| compound | space group | case | experiment | functional | remark | result |
|---|---|---|---|---|---|---|
| Sn2Ge2S4TeSe3 | - | 2D form, +0.8% biaxial strain in its plane | - | LDA | doubtful | WF 5.85 eV |
| Sc3GaAlN5 | I4mm | +1.5% biaxial strain in the (001) plane | - | r2SCAN | - | average volume per atom 10.8 Å3/atom |
| Sn3InAu | Cc | - | - | LDA | - | DOS within ~0.2 eV of EF 0.432 states/eV per atom |
| Ge2SiN4 | Cc | -4.5% biaxial strain in the (010) plane | - | SevenNet-0 (machine-learned potential) | - | average volume per atom 10.3 Å3/atom |
| Al10AgCuNb2Ta2 | I4/mmm | +2% biaxial strain in the (001) plane | - | PW91 | doubtful: the average over energy may be far from the value at the Fermi level itself, and can even change the other way | DOS within ~0.4 eV of EF 0.605 states/eV per atom |
| Ti2BiKO6 | Amm2 | - | - | PBE | doubtful | CBM effective mass 2.64 mₑ |
| NbVS4 | Cmmm | +3% biaxial strain in the (001) plane | - | PBE | - | lattice parameter along the a axis 8.554 Å; unit-cell edge length b 8.632 Å; length of lattice vector c 3.260 Å; crystal density 3.755 g/cm^3; average nearest-neighbour interatomic distance 2.387 Å; minimum distance from Nb to its nearest neighbors 2.427 Å |
| NbW | Cmmm | +0.75% uniaxial strain along [010] | - | PET-OMat-S (machine-learned potential) | without LO-TO splitting | maximum zone-center phonon frequency (no LO-TO splitting) 218 cm^-1 |
| Sn2Mn | I4/mcm | - | ordered moment 2.33 μB (tetragonal, for Mn, 4.2 K) | LAK | - | DOS within ~0.2 eV of EF 0.461 states/eV per atom; spin polarisation in the vicinity of the Fermi level -21.16 %; highest spin moment of any atom 3.053 Bohr magnetons |
| CaNaSb | P4/nmm | - | - | PBEsol | - | calculated Eg (direct) 1.301 eV |
| ZnMgGe2O6 | R3 | on the lattice of MgZnSn2O6 | - | HSE03 | - | calculated Eg (direct) 2.985 eV |
| AlAs | - | - | volume 22.67 Å³/atom (diffraction) | GFN1-xTB (tight binding) | - | average volume per atom 21.7 Å3/atom |
| PtFeGe2 | P21 | -2.4% biaxial strain in the (001) plane | - | r2SCAN | - | magnetic moment per atom 0.00 μB/atom |
| FeAsS | P21/c | -1% biaxial strain in the (100) plane | - | PBE | doubtful: the k-points may have missed a band edge, or a crossing of bands | mh* (harmonic average over directions) 0.933 mₑ |
| CuInCs2O2 | C2/m | on the lattice of Cs2AgCuO2 | - | PBEsol | - | average nearest-neighbour interatomic distance 2.229 Å; average In-site bond length (2 nearest neighbors) 2.296 Å |
| NiSi2 | Fm-3m | -1% uniaxial strain along [001] | unstrained NiSi2 (Fm-3m): volume 13.17 Å³/atom (diffraction) | r2SCAN | - | average volume per atom 13.0 Å3/atom |
| GaP | - | - | volume 20.24 Å³/atom (diffraction) | PBE | - | average volume per atom 21.0 Å3/atom |
| Sn2PbSrO6 | I-42m | +2% uniaxial strain along [001], other dimensions held | - | PBE | doubtful | energy relative to the unstrained structure 3.755 meV/atom |
| alpha′-Ag3In | Pm-3m | at 10 GPa | Ag3In (Pm-3m) at ambient pressure: volume 17.79 Å³/atom (diffraction) | PBE | - | average volume per atom 17.3 Å3/atom |
| PbBrI | R3m | +2.4% biaxial strain in the (0001) plane | - | rev-vdW-DF2 | - | lattice parameter along the a axis 4.604 Å; length of lattice vector c 19.49 Å; crystal density 5.764 g/cm^3; average nearest-neighbour interatomic distance 3.140 Å; minimum distance from Br to its nearest neighbors 3.082 Å; distance from bromine to the furthest atom in its first coordination sphere 3.082 Å |
| Ga3AlP3As | R3m | - | - | PBEsol | - | average volume per atom 20.8 Å3/atom |
| In8Se5S3 | P3m1 | - | - | PBE+D3(BJ) | without LO-TO splitting | maximum zone-center phonon frequency (no LO-TO splitting) 268 cm^-1 |
| NbVO4 | Cmmm | +2.25% uniaxial strain along [001] | - | r2SCAN | - | distance from niobium to the furthest atom in its first coordination sphere 2.014 Å; avg. transverse strain εT -0.054 % |
| Hf2BO | R-3m | - | - | PBEsol | - | crystal density 12.53 g/cm^3; average nearest-neighbour interatomic distance 2.320 Å; lattice parameter along the a axis 3.315 Å; length of lattice vector c 16.03 Å; average B-site bond length (6 nearest neighbors) 2.306 Å |